Simulation summary

Crystal	Space group	Case	measured	Functional	Remark	Result
orthorhombic Cd8S7Se	Pmm2	neutral V_Cd center (site 5 of 6), 32-atom supercell	-	PBEsol	-	theoretical largest energy gap near the Fermi level 0.972 eV; theoretical electronic gap between occupied and empty levels 0.000 eV
RaMg2S3	Immm	Bi substituting for S (6-fold site), 1 in 27	-	HSE06	-	theoretical largest energy gap near the Fermi level 0.969 eV; theoretical electronic gap between occupied and empty levels 0.948 eV; total magnetization of the cell 1 μ_B; largest local magnetic moment (spin contribution) 0.323 μ_B
rhombohedral Ga3Al5P8	R3m	neutral V_Ga center (site 1 of 3), 48-atom supercell	-	HSE06	-	theoretical largest energy gap near the Fermi level 1.022 eV; theoretical electronic gap between occupied and empty levels 0.000 eV
NaAu3TiTe4	P-43m	Se substituting for Te, 25% Se	-	TPSSh	-	theoretical largest energy gap near the Fermi level 1.103 eV; theoretical electronic gap between occupied and empty levels 1.103 eV
fergusonite lutetium niobate	C2/c	Bi_Nb center, sublattice concentration 1/4	-	r2SCAN	-	theoretical largest energy gap near the Fermi level 2.466 eV; theoretical electronic gap between occupied and empty levels 2.466 eV
In3GaTeS3	Pm	neutral In-on-Ga antisite, 32-atom cell	-	r2SCANh	-	theoretical largest energy gap near the Fermi level 1.872 eV; theoretical electronic gap between occupied and empty levels 1.872 eV
hexagonal gallium(III) sulfide	-	Rh_Ga center (site 2 of 2), sublattice concentration 1/12	undoped Ga2S3 (Cc): band gap = 3.2 eV	B3LYP	-	theoretical largest energy gap near the Fermi level 2.079 eV; theoretical electronic gap between occupied and empty levels 2.079 eV
monoclinic MgSnGe2O7	C2	S_O center (site 3 of 4), with 4.76% sulfur	-	AM05	-	theoretical largest energy gap near the Fermi level 1.929 eV; theoretical electronic gap between occupied and empty levels 1.929 eV
Ba3SiO	Imma	H substituting for O, 1 in 6	undoped Ba3SiO (orthorhombic inverse perovskite, Pnma): band gap = 0.62 eV (ceramic, 300 K, diffuse reflectance)	HSE06	-	theoretical largest energy gap near the Fermi level 0.399 eV; theoretical electronic gap between occupied and empty levels 0.000 eV
orthorhombic bismuth tungstate	Aea2	Ti_W center, sublattice concentration 1/4	-	BLYP	-	theoretical largest energy gap near the Fermi level 1.311 eV; theoretical electronic gap between occupied and empty levels 1.311 eV
rhombohedral Ca3Gd4O9	R3	-	-	HSE06	-	theoretical largest energy gap near the Fermi level 5.032 eV; theoretical electronic gap between occupied and empty levels 5.032 eV; largest local magnetic moment (spin contribution) 6.917 μ_B
monoclinic MgCd2Zn3S6	Cm	Hg_Zn center (site 1 of 3), sublattice concentration 1/9	-	HSE06	-	theoretical largest energy gap near the Fermi level 2.733 eV; theoretical electronic gap between occupied and empty levels 2.733 eV
NaAu3ZrTe4	P-43m	neutral Au-on-Na antisite, 36-atom cell	-	DD-PBE0	-	theoretical largest energy gap near the Fermi level 1.126 eV; theoretical electronic gap between occupied and empty levels 1.126 eV
trigonal zinc oxide	P3m1	-	ZnO (P63mc): band gap = 3.37 eV (300 K)	AM05	-	theoretical largest energy gap near the Fermi level 0.958 eV; theoretical electronic gap between occupied and empty levels 0.958 eV
RaPdO3	P63mc	Co substituting for Pd, 1 in 6	-	r2SCAN	doubtful	theoretical largest energy gap near the Fermi level 0.985 eV; theoretical electronic gap between occupied and empty levels 0.513 eV
rhombohedral barium hafnium sulfide	R-3c	neutral V_Ba center, 30-atom supercell	-	HSE06	doubtful: the moment doesn't fit the electron count, so bands are partly filled on this k-mesh	theoretical largest energy gap near the Fermi level 1.355 eV; theoretical electronic gap between occupied and empty levels 0.000 eV; total magnetization of the cell 1 μ_B; largest local magnetic moment (spin contribution) 0.229 μ_B